Calculations on cubic sodium telluride [Fm-3m] (at 4.5 GPa) with PET-OMAD-S (machine-learned potential) yield a directionally averaged lattice thermal conductivity κL at room temperature of 7.004 W/(m K) and a mean κ_lat of the monoisotopic crystal at room temperature of 7.161 W/(m K).

Calculations on wurtzite germanium carbide (+1% (0001) biaxial strain) with PET-OMAD-S+D3(BJ) (machine-learned potential) yield a directionally averaged lattice thermal conductivity κL at room temperature of 234.9 W/(m K), an in-plane (⊥ c) lattice thermal conductivity at room temperature of 240.8 W/(m K), a κph ∥ c at room temperature of 223.1 W/(m K) and a mean κ_lat of the monoisotopic crystal at room temperature of 839.1 W/(m K).

With PET-OMat-S+D3(BJ) (machine-learned potential), we obtain for hexagonal magnesium sulfide [P6_3mc] a directionally averaged lattice thermal conductivity κL at room temperature of 21.52 W/(m K), an in-plane (⊥ c) lattice thermal conductivity at room temperature of 22.18 W/(m K), a κph ∥ c at room temperature of 20.21 W/(m K) and a mean κ_lat of the monoisotopic crystal at room temperature of 22.38 W/(m K).

Calculations on antiperovskite Sr3NSb [Pm-3m] (at 1 GPa) with PET-OMat-S (machine-learned potential) yield a directionally averaged lattice thermal conductivity κL at room temperature of 2.675 W/(m K) and a mean κ_lat of the monoisotopic crystal at room temperature of 2.682 W/(m K).

Experiment gives ZnS (F-43m) a thermal conductivity of 18.6 W/(m K) (polycrystal, 99.99% dense, 300 K, steady-state longitudinal heat flow). Experiment gives ZnS (phase not stated) a thermal conductivity of 27 W/(m K) (grade ZnS(m)). Experiment gives ZnS (wurtzite, P63mc) a thermal conductivity of 27 W/(m K) (in the basal plane). With PET-OMat-S (machine-learned potential), we obtain for wurtzite zinc sulfide [P6_3mc] a directionally averaged lattice thermal conductivity κL at room temperature of 32.48 W/(m K), an in-plane (⊥ c) lattice thermal conductivity at room temperature of 32.55 W/(m K), a κph ∥ c at room temperature of 32.36 W/(m K) and a mean κ_lat of the monoisotopic crystal at room temperature of 35.84 W/(m K).

In experiments on BN (cubic, F-43m) at ambient pressure, the thermal conductivity is 740 W/(m K) (296 K). With PET-MAD-S 1.6 (machine-learned potential), we obtain for cubic boron nitride (at 8 GPa) a directionally averaged lattice thermal conductivity κL at room temperature of 952.6 W/(m K) and a mean κ_lat of the monoisotopic crystal at room temperature of 1850 W/(m K).

Measurements on ScNiSb (F-43m) find a thermal conductivity of 8.1 W/(m K) (295 K, measured total). Calculations on half-Heusler ScNiSb with PET-OMAD-S+D3(BJ) (machine-learned potential) yield a directionally averaged lattice thermal conductivity κL at room temperature of 15.60 W/(m K) and a mean κ_lat of the monoisotopic crystal at room temperature of 16.05 W/(m K).

With PET-OMat-S (machine-learned potential), we obtain for TiNiSi [F-43m] (remark: doubtful) a directionally averaged lattice thermal conductivity κL at room temperature of 30.93 W/(m K) and a mean κ_lat of the monoisotopic crystal at room temperature of 35.23 W/(m K).

Calculations on antifluorite Rb2S [Fm-3m] (+1.2% biaxial strain in the (110) plane) with PET-OMat-S (machine-learned potential) yield a directionally averaged lattice thermal conductivity κL at room temperature of 1.682 W/(m K) and a mean κ_lat of the monoisotopic crystal at room temperature of 1.689 W/(m K).

Measurements on KTaO3 (Pm-3m) at ambient pressure find a thermal conductivity of 13.1 W/(m K) (300 K). With PET-OMat-S (machine-learned potential), we obtain for cubic potassium tantalate (at 20 GPa) a directionally averaged lattice thermal conductivity κL at room temperature of 18.71 W/(m K) and a mean κ_lat of the monoisotopic crystal at room temperature of 18.79 W/(m K).

With PBEsol, we obtain for NaCl-type strontium sulfide a directionally averaged lattice thermal conductivity κL at room temperature of 12.72 W/(m K) and a mean κ_lat of the monoisotopic crystal at room temperature of 12.84 W/(m K).

With PET-MAD-S 1.6 (machine-learned potential), we obtain for rock salt barium telluride a directionally averaged lattice thermal conductivity κL at room temperature of 8.045 W/(m K) and a mean κ_lat of the monoisotopic crystal at room temperature of 8.263 W/(m K).

Calculations on rhombohedral ordered Sc0.5Ga0.5YN2 [R-3m] with PBEsol yield a directionally averaged lattice thermal conductivity κL at room temperature of 4.361 W/(m K), an in-plane (⊥ c) lattice thermal conductivity at room temperature of 5.102 W/(m K), a κph ∥ c at room temperature of 2.877 W/(m K), a mean κ_lat of the monoisotopic crystal at room temperature of 4.365 W/(m K) and a lowest optical phonon frequency at Γ (imaginary shown as negative) of 79.07 cm-1.

When LiF (Fm-3m) is measured, the thermal conductivity is 11 W/(m K). With PBEsol, we obtain for B1 lithium fluoride a directionally averaged lattice thermal conductivity κL at room temperature of 13.99 W/(m K) and a mean κ_lat of the monoisotopic crystal at room temperature of 14.08 W/(m K).

With PET-OMat-S (machine-learned potential), we obtain for wurtzite magnesium selenide (at 4.5 GPa) a directionally averaged lattice thermal conductivity κL at room temperature of 10.62 W/(m K), an in-plane (⊥ c) lattice thermal conductivity at room temperature of 9.947 W/(m K), a κph ∥ c at room temperature of 11.96 W/(m K) and a mean κ_lat of the monoisotopic crystal at room temperature of 11.14 W/(m K).

Calculations on CdCl2-type cadmium bromide [R-3m] (+2.4% (0001) biaxial strain) with PET-OMat-S+D3(BJ) (machine-learned potential) yield a directionally averaged lattice thermal conductivity κL at room temperature of 1.203 W/(m K), an in-plane (⊥ c) lattice thermal conductivity at room temperature of 1.544 W/(m K), a κph ∥ c at room temperature of 0.521 W/(m K) and a mean κ_lat of the monoisotopic crystal at room temperature of 1.206 W/(m K).

In experiments on SiC (6H, P63mc), the thermal conductivity is 4.9 W/(cm K) (300 K) and the thermal conductivity is 273 W/(m K) (single crystal, along c, 300 K, semi-insulating). Calculations on 8H-silicon carbide (input structure: variant 1 in space group P63mc) with PBEsol (remark: doubtful: the k-mesh, or the interpolation on it, may be too coarse) yield a directionally averaged lattice thermal conductivity κL at room temperature of 345.2 W/(m K), a κph ∥ c at room temperature of 253.9 W/(m K) and a mean κ_lat of the monoisotopic crystal at room temperature of 391.2 W/(m K).

With PET-MAD-S 1.6 (machine-learned potential), we obtain for tetragonal ordered Mg0.5Zn0.5Se [P-4m2] a directionally averaged lattice thermal conductivity κL at room temperature of 17.15 W/(m K), an in-plane (⊥ c) lattice thermal conductivity at room temperature of 17.93 W/(m K), a κph ∥ c at room temperature of 15.61 W/(m K) and a mean κ_lat of the monoisotopic crystal at room temperature of 18.44 W/(m K).

In experiments on InP (cubic, F-43m), the thermal conductivity is 68 W/(m K) (300 K). In experiments on InP (zincblende, F-43m), the thermal conductivity is 70 W/(m K) (298 K). Calculations on WZ indium phosphide with PET-MAD-S 1.6+D3(BJ) (machine-learned potential) yield a directionally averaged lattice thermal conductivity κL at room temperature of 65.93 W/(m K), an in-plane (⊥ c) lattice thermal conductivity at room temperature of 66.44 W/(m K), a κph ∥ c at room temperature of 64.92 W/(m K) and a mean κ_lat of the monoisotopic crystal at room temperature of 66.43 W/(m K).

Calculations on trigonal ordered Ga0.25Al0.75N [P3m1] with PET-MAD-S 1.6 (machine-learned potential) yield a directionally averaged lattice thermal conductivity κL at room temperature of 140.3 W/(m K), an in-plane (⊥ c) lattice thermal conductivity at room temperature of 172.2 W/(m K), a κph ∥ c at room temperature of 76.52 W/(m K) and a mean κ_lat of the monoisotopic crystal at room temperature of 145.5 W/(m K).

Experimentally, C (Fd-3m) at ambient pressure has a thermal conductivity of 2200 W/(m K) (300 K). Calculations on cubic diamond (carbon) (at 20 GPa) with PET-OMAD-S (machine-learned potential) yield a directionally averaged lattice thermal conductivity κL at room temperature of 2390 W/(m K) and a mean κ_lat of the monoisotopic crystal at room temperature of 3104 W/(m K).

In experiments on FeSe2 (Pnnm), the thermal conductivity is 7.96 W/(m K) (polycrystal, 99.7% dense, 300 K, less the electrons' part, laser flash). With PET-OMat-S (machine-learned potential), we obtain for marcasite-type iron diselenide [Pnnm] a directionally averaged lattice thermal conductivity κL at room temperature of 26.64 W/(m K) and a mean κ_lat of the monoisotopic crystal at room temperature of 31.97 W/(m K).

With PET-OMat-S (machine-learned potential), we obtain for orthorhombic B3P2Sb [Imm2] a directionally averaged lattice thermal conductivity κL at room temperature of 128.3 W/(m K) and a mean κ_lat of the monoisotopic crystal at room temperature of 142.1 W/(m K).

Calculations on trigonal BaMg2Sb2 [P-3m1] (-1.6% (0001) biaxial strain) with PET-OMAD-S+D3(BJ) (machine-learned potential) yield a directionally averaged lattice thermal conductivity κL at room temperature of 6.893 W/(m K), an in-plane (⊥ c) lattice thermal conductivity at room temperature of 6.315 W/(m K), a κph ∥ c at room temperature of 8.049 W/(m K) and a mean κ_lat of the monoisotopic crystal at room temperature of 7.009 W/(m K).

With PET-OMat-S (machine-learned potential), we obtain for tetragonal ordered Sc0.5Al0.5N [P-4m2] a directionally averaged lattice thermal conductivity κL at room temperature of 87.51 W/(m K), an in-plane (⊥ c) lattice thermal conductivity at room temperature of 99.39 W/(m K), a κph ∥ c at room temperature of 63.75 W/(m K) and a mean κ_lat of the monoisotopic crystal at room temperature of 87.58 W/(m K).

With PBEsol, we obtain for rhombohedral gallium trichloride [R-3c] (remark: doubtful) a directionally averaged lattice thermal conductivity κL at room temperature of 2.017 W/(m K), an in-plane (⊥ c) lattice thermal conductivity at room temperature of 1.714 W/(m K), a κph ∥ c at room temperature of 2.624 W/(m K) and a mean κ_lat of the monoisotopic crystal at room temperature of 2.024 W/(m K).

Measurements on AlSb (F-43m) find a thermal conductivity of 0.56 W/(cm K), or 56 W/(m K) (zincblende, 300 K). With PBEsol, we obtain for AlSb [F-43m] a directionally averaged lattice thermal conductivity κL at room temperature of 40.90 W/(m K) and a mean κ_lat of the monoisotopic crystal at room temperature of 41.81 W/(m K).

In experiments on ZnO (wurtzite, P63mc), the thermal conductivity is 0.54 W/(cm K) (approximate value). With PBEsol, we obtain for B1 zinc oxide a directionally averaged lattice thermal conductivity κL at room temperature of 9.614 W/(m K) and a mean κ_lat of the monoisotopic crystal at room temperature of 9.741 W/(m K).

Measurements on BP (F-43m) find a thermal conductivity of 4.6 W/(cm K) (zincblende). Calculations on zinc blende boron phosphide [F-43m] with PET-MAD-S 1.6 (machine-learned potential) yield a directionally averaged lattice thermal conductivity κL at room temperature of 463.3 W/(m K) and a mean κ_lat of the monoisotopic crystal at room temperature of 511.2 W/(m K).

With PET-MAD-S 1.6 (machine-learned potential), we obtain for tetragonal ordered Mg0.5Zn0.5O [P4/mmm] (+1.6% (110) biaxial strain) a directionally averaged lattice thermal conductivity κL at room temperature of 13.29 W/(m K), an in-plane (⊥ c) lattice thermal conductivity at room temperature of 14.67 W/(m K), a κph ∥ c at room temperature of 10.54 W/(m K) and a mean κ_lat of the monoisotopic crystal at room temperature of 13.57 W/(m K).

With PET-MAD-S 1.6 (machine-learned potential), we obtain for antifluorite Li2Se [Fm-3m] (+1% uniaxial strain along [111]) a directionally averaged lattice thermal conductivity κL at room temperature of 10.75 W/(m K), an in-plane (⊥ c) lattice thermal conductivity at room temperature of 10.95 W/(m K), a κph ∥ c at room temperature of 10.35 W/(m K) and a mean κ_lat of the monoisotopic crystal at room temperature of 11.67 W/(m K).

With PET-MAD-S 1.6 (machine-learned potential), we obtain for tetragonal CsNaS [P4/nmm] a directionally averaged lattice thermal conductivity κL at room temperature of 1.546 W/(m K), an in-plane (⊥ c) lattice thermal conductivity at room temperature of 1.700 W/(m K), a κph ∥ c at room temperature of 1.240 W/(m K) and a mean κ_lat of the monoisotopic crystal at room temperature of 1.548 W/(m K).